First-principles data

According to PBE, rhombohedral ordered In₀.₄Ga₀.₆As (R3m) (-2% (0001) biaxial strain) has an atomic volume of 25.3 Å^3/atom.
According to PBE, monoclinic HfZr₂N₃ (P2₁/m) (ε_[100] = +0.5%, uniaxial) has a longest Zr–neighbour distance in the first coordination sphere of 2.325 Å and an average Poisson strain of -0.131 %.
According to PBEsol, CsCl-type RhAl (at a pressure of 3 GPa) has an atomic volume of 13.1 Å^3/atom.
According to MACE-MPA-0 (machine-learned potential), δ-MoN (P63mc) (+2% uniaxial strain along [0001]) (remark: doubtful) has an atomic volume of 10.0 Å^3/atom. Experimentally, unstrained MoN (P63mc) has a volume of 10.01 Å³/atom (diffraction).
At the MACE-MPA-0 (machine-learned potential) level, tetragonal FeAg (P4/mmm) (in the FePt lattice) (remark: without LO-TO splitting) shows a maximum zone-center phonon frequency (no LO-TO splitting) of 266 cm-1.
According to PBE, Li2ZrMoO6 (R3) (at 5 GPa) has a direction-averaged hole mass m_h (harmonic mean) of 2.040 m_0.
At the PBE level, TiSiO4 (P-421m) shows a m_e* of 2.18 m_0.
At the Stillinger-Weber (force field) level, monoclinic ordered ZnS₀.₂₅Se₀.₅Te₀.₂₅ (Cm) shows a bulk modulus B_0 of 80 GPa.
At the PBEsol level, monoclinic Ta₆WC₇ (C2/m) shows a D(E) averaged from about 0.4 eV below to about 0.4 eV above E_F of 0.340 states/eV per atom.
According to PBE, tetragonal TaVS₅ (I4mm) has a D(E) averaged from about 0.2 eV below to about 0.2 eV above E_F of 0.579 states/eV per atom.
According to PBEsol, CaCdGeP2 (P63mc) (+2% uniaxial strain along [11-20], other dimensions held) has a mean NN distance of 2.578 Å, a min. Cd–1NN distance of 2.518 Å and a longest Cd–neighbour distance in the first coordination sphere of 2.668 Å.
At the PET-OMat-S (machine-learned potential) level, trigonal Na₂PdC₂ (P3̄m1) (+2% (0001) biaxial strain) shows an E_strained − E_unstrained of 2.917 meV/atom and a mean in-plane stress (negative in compression) of 1.183 GPa.
At the PBEsol level, K2TlRuF6 (Fm-3m) shows a D(E) averaged from about 0.2 eV below to about 0.2 eV above E_F of 0.757 states/eV per atom, a spin polarization near E_F of -100 % and a largest single-site spin moment (m_max) of 0.629 Bohr magnetons.
At the PBEsol level, cubic Na₃As (Fm3̄m) (ε_[110] = -0.5%, uniaxial) (remark: without LO-TO splitting) shows a maximum zone-center phonon frequency (no LO-TO splitting) of 179 cm-1.
According to PBE, tetragonal PbSrNb₂O₆ (P4/mmm) (+1.2% (001) biaxial strain) has a D(E) averaged from about 0.2 eV below to about 0.2 eV above E_F of 0.330 states/eV per atom, an E_strained − E_unstrained of 3.862 meV/atom and a mean in-plane stress (negative in compression) of 3.896 GPa.
At the MACE-MPA-0 (machine-learned potential) level, rhombohedral GeS (R3m) (ε_[0001] = -1%, uniaxial) shows an E_strained − E_unstrained of 0.141 meV/atom and a stress along the uniaxial loading direction (positive for tension) of -0.264 GPa.
At the RPBE level, tetragonal ordered Cd₀.₅Hg₀.₅S₀.₅Te₀.₅ (P4/mmm) shows an atomic volume of 25.5 Å^3/atom.
At the PBE+rVV10L level, monoclinic Zr₃GeO₈ (C2/m) shows a m_e* of 0.61 m_0.
According to AM05, trigonal SrAl₂Si₂ (P3̄m1) (at a pressure of 3 GPa) has a D(E) averaged from about 0.2 eV below to about 0.2 eV above E_F of 0.152 states/eV per atom.
According to r2SCAN, cubic Zn₃Sb₂P₄ (P4̄3m) has a unit-cell parameter a of 5.969 Å, a ρ of 4.401 g/cm³ and a mean NN distance of 2.561 Å.
At the PET-MAD-S 1.6 (machine-learned potential) level, monoclinic BaTiF₆ (P2/m) shows an atomic volume of 15.2 Å^3/atom.
At the PBEsol level, tetragonal Ga₂BiSe₄ (P4/nnc) shows an atomic volume of 26.6 Å^3/atom.
According to rev-vdW-DF2, trigonal VMoSe₃Te (P3m1) has a ΔH_f of -0.58 eV atom⁻¹.
According to LDA, hexagonal Co₂Au (P6₃/mmc) (at a pressure of 6 GPa) has a magnetic moment of 1.14 μ_B/atom.
According to PBE, cubic Cu₂O (Pn3̄m) (ε_[111] = +1.5%, uniaxial) has a wavenumber of the lowest-lying optical phonon at the Brillouin zone centre (negative if imaginary) of 65.37 cm-1.
At the PBEsol level, monoclinic GeSi₂N₄ (P2₁/m) (ε_[010] = +0.8%, uniaxial) shows a unit-cell parameter a of 7.729 Å, a b-axis lattice constant of 2.989 Å, a lattice parameter c of 7.759 Å, a ρ of 3.940 g/cm³, a mean NN distance of 1.750 Å and a min. N–1NN distance of 1.732 Å.
According to GFN1-xTB (tight binding), monoclinic ordered W₀.₂₅Mo₀.₇₅S₁.₅Se₀.₅ (Pm) (uniaxial strain ∥ [010]: +1%, transverse dimensions constant) (remark: doubtful: it relaxed to a cell whose proportions differ from the given one's by over 8%) has a direction-averaged hole mass m_h (harmonic mean) of 0.956 m_0, an E_strained − E_unstrained of 0.866 meV/atom and a stress along the uniaxial loading direction (positive for tension) of 1.516 GPa.
At the PBEsol level, Li2AgSb (Fm-3m) shows a ΔH_f of -0.41 eV atom⁻¹.
At the MACE-MPA-0 (machine-learned potential) level, monoclinic ordered Hf₀.₂₅Zr₀.₅Ti₀.₂₅O₂ (P2) shows an atomic volume of 14.0 Å^3/atom.
According to PBEsol, orthorhombic Lu₃Pt₂CoBi₃ (Imm2) has an atomic volume of 22.7 Å^3/atom.
At the SevenNet-0+D3(BJ) (machine-learned potential) level, Ga4SnSiO10 (Amm2) (on the lattice of Al4SnSiO10) shows a wavenumber of the lowest-lying optical phonon at the Brillouin zone centre (negative if imaginary) of -61.28 cm-1.
At the PET-OMAD-S+D3(BJ) (machine-learned potential) level, beta-ZnP₂O₆ (+1% (001) biaxial strain) shows an atomic volume of 13.1 Å^3/atom. In experiments on unstrained ZnP2O6 (Cc), the volume is 13.17 Å³/atom (293 K, diffraction).